## Pb2FeI6 (Fm-3m)
SevenNet-l3i5 (machine-learned potential) results
formation enthalpy: -0.3 eV/atom

## K$_{4}$PCl (R$\bar{3}$m)
PET-OMAD-S (machine-learned potential) results
lowest optical phonon frequency at Γ (imaginary shown as negative): 59.48 1/cm

## CsO (Immm)
DFT (PBE) results
cell volume per atom: 28 Å³ per atom
observed: volume = 26.11 Å³/atom (diffraction)

## BiSbCl$_{6}$, 2D sheet
LAK results
IP: 7.4 eV

## MoTe$_{2}$, 2D sheet
HSE06 hybrid DFT results
IP: 5.2 eV

## Na$_{2}$Ca$_{2}$AsSb (P4mm)
PET-OMat-S (machine-learned potential) results
lowest optical phonon frequency at Γ (imaginary shown as negative): -53.80 1/cm

## TiWZn$_{6}$ (P4/mmm), +3% biaxial strain in (001), no Poisson relaxation
DFT-LDA results
mean distance to the closest neighbouring atom: 2.718 angstrom
minimum first-shell distance around Zn: 2.716 angstrom
longest Zn bond length in the first coordination shell: 2.749 angstrom

## CsCl-type MgLi
optB88-vdW results
electronic density of states near the Fermi level (within about 0.2 eV): 0.414 states/eV per atom
average Fermi velocity: 8.937 10⁵ m/s